With BEEF-vdW, we obtain for the (010) facet of Ag1 Ca2 Ga1 N1 (P21/m, No. 11) (5.4 Å thin film) a N(E) within ~0.2 eV of E_F of 0.438 states/eV per atom.
With DD-r²SCANH, we obtain for As substituting for Sb (3-fold site) in stibnite Sb2S3 (Pnma) (1 in 16) a computed largest energy gap near the Fermi level of 1.744 eV and a computed energy gap between occupied and unoccupied states of 1.744 eV. Experimentally, undoped Sb2S3 (orthorhombic stibnite, Pnma) has a band gap of 1.7 eV (single crystal, optical absorption).
Calculations on W3Ir (Pm-3n) with GGA-PBEsol yield a Poisson's ratio from the Hill-averaged bulk and shear moduli of 0.312, a longitudinal sound velocity v_l (polycrystalline) of 5.145 km/s, a transverse acoustic velocity v_T in polycrystalline form of 2.689 km/s and a Debye temperature Θ_D from the average sound velocity of 360.3 K.
Calculations on Al1 Ba1 Cu2 (P63/mmc, No. 194) with PET-OMat-S (machine-learned potential) (remark: without LO-TO splitting) yield a maximum zone-center phonon frequency (no LO-TO splitting) of 296 cm-1.
With HSE06, we obtain for the (10-11) surface of MgCu2Se2 (R-3m) (10.0 Å film) a surface energy of 0.45 J m⁻².
With optPBE-vdW, we obtain for L12 Ni3Ge (Pm-3m, No. 221) (remark: doubtful: the average over energy may be far from the value at the Fermi level itself, and can even change the other way) a N(E) within ~0.4 eV of E_F of 0.680 states/eV per atom.
With MS0, we obtain for O2 Pb1 Zr2 (I4/mmm, No. 139) a N(E) within ~0.4 eV of E_F of 0.424 states/eV per atom.
With r²SCAN-L, we obtain for a Cd dopant on a Pd site (CdPd) (5-fold site) in Ba2 Ga4 Pd3 Pt1 (C222, No. 21) (1 out of 9) a N(E) within ~0.4 eV of E_F of 0.519 states/eV per atom.